DFT results

HSE06 hybrid DFT predicts that a two-dimensional crystal of AlB2N3 has an electron affinity of 1.4 eV. DFT (PBE) gives a (001)-oriented monoclinic aluminium niobate surface (6.2 Å slab) an electron affinity of 3.2 eV. HSE06@PBE predicts that a (11-20)-oriented ordered Ga0.25Al0.75N surface (space group P3m1) (6.3 Å slab) has an electron affinity of 3.0 eV. DFT (PBEsol) gives a (010)-oriented ordered PbSe0.5Te0.5 surface (space group Pmc2_1) (15.0 Å slab) an electron affinity of 3.5 eV. DFT-LDA predicts that a (110) film of InAs (about 9 Å thick) has an electron affinity of 4.4 eV. DFT-LDA gives the (100) surface of KLaTi2O6 (space group I-42m) (8.3 Å film) an electron affinity of 4.1 eV. r2SCAN+D3(BJ) gives a sheet of W2SSe3 (space group Pmn21) (1 layer) (remark: doubtful) an electron affinity of 3.8 eV. DFT-LDA gives a two-dimensional crystal of In6TeSSe4 (space group Cm) (2 monolayers) (remark: doubtful) an electron affinity of 4.7 eV. PBE+rVV10L gives a two-dimensional crystal of W2MoTe3Se3 (remark: doubtful) an electron affinity of 3.7 eV. rSCAN gives a (110)-oriented chalcopyrite beryllium silicon nitride surface (10.1 Å slab) an electron affinity of 3.5 eV. TPSS predicts that a two-dimensional crystal of orthorhombic antimony(III) selenide (space group Pnma) (2 monolayers) has an electron affinity of 4.2 eV. Experimentally, Sb2Se3 (Pnma) has an electron affinity of 4.15 eV. DFT (PBE) predicts that a two-dimensional crystal of MoTe2 (molybdenum(IV) telluride) has an electron affinity of 3.8 eV. DFT (PBE) gives a two-dimensional crystal of ordered W0.5Mo0.5Te2 (space group Pmma) (layer count 1) an electron affinity of 3.7 eV. r2SCAN meta-GGA gives a (11-20)-oriented LiCuClBr surface (space group P3m1) (7.8 Å slab) an electron affinity of 2.6 eV. PBE+D3(BJ) gives a two-dimensional crystal of 3R-tungsten disulphide (3 monolayers) (remark: doubtful) an electron affinity of 3.9 eV. DFT-LDA gives a two-dimensional crystal of WMoS3Se (space group Cm) (layer count 1) (remark: doubtful) an electron affinity of 3.9 eV. RPBE predicts that a (100)-oriented CdZn4SSe4 surface (space group Imm2) (8.0 Å slab) has an electron affinity of 3.6 eV. DFT (PBE) predicts that the (110) surface of Cd3SSe2 (space group Cmc21) (12.7 Å film) has an electron affinity of 4.5 eV. HSE06 hybrid DFT predicts that a (010)-oriented SnPbSTe surface (space group Cm) (8.8 Å slab) has an electron affinity of 3.4 eV. HSE06@PBE predicts that a (110)-oriented cubic aluminium phosphide surface (3.9 Å slab) has an electron affinity of 3.5 eV. DFT (PBEsol) predicts that a (010)-oriented Cd2HgSTe2 surface (space group Imm2) (4.5 Å slab) has an electron affinity of 3.8 eV. DFT-LDA predicts that a two-dimensional crystal of SiP (silicon monophosphide) has an electron affinity of 4.2 eV. HSE06 hybrid DFT predicts that a (11-20)-oriented Cs2PdC2 surface (space group P-3m1) (5.8 Å slab) has an electron affinity of 0.8 eV. rev-vdW-DF2 predicts that a sheet of alpha-SnSe (space group Pnma) (2 layers) has an electron affinity of 3.7 eV. In the lab, SnSe (orthorhombic (GeS-type, Pnma)) shows an electron affinity of 4.03 eV ((100) face, photoemission plus optical absorption). DFT (PBEsol) predicts that a (100)-oriented orthorhombic copper germanium selenide surface (space group Imm2) (4.0 Å slab) has an electron affinity of 4.2 eV. WC predicts that the (001) surface of LaNbO4 (space group I41/a) (11.5 Å film) has an electron affinity of 3.0 eV. r2SCAN meta-GGA predicts that a (11-20)-oriented ordered PbS0.5Te0.5 surface (space group R-3m) (8.7 Å slab) has an electron affinity of 3.5 eV. HSE06@PBE gives the (110) face of InP (indium(III) phosphide) (6.3 Å slab) an electron affinity of 4.3 eV. In experiments on the (110) surface of InP (F-43m), the electron affinity is 4.38 eV (single crystal, (110) face, photoelectric threshold minus gap). r2SCAN+rVV10 predicts that a (100)-oriented o-hafnium dioxide surface (space group Pca2_1) (7.8 Å slab) has an electron affinity of 3.0 eV. When HfO2 (phase not stated) is measured, the electron affinity is 2.5 eV. DFT (PBE) gives a (010)-oriented InAlO3 surface (space group Cc) (12.3 Å slab) an electron affinity of 4.4 eV. DFT (PBEsol) gives a two-dimensional crystal of Ge2SiH an electron affinity of 3.7 eV. r2SCAN meta-GGA predicts that the (110) surface of CsYHgSe3 (space group Cmcm) (4.1 Å film) has an electron affinity of 2.8 eV.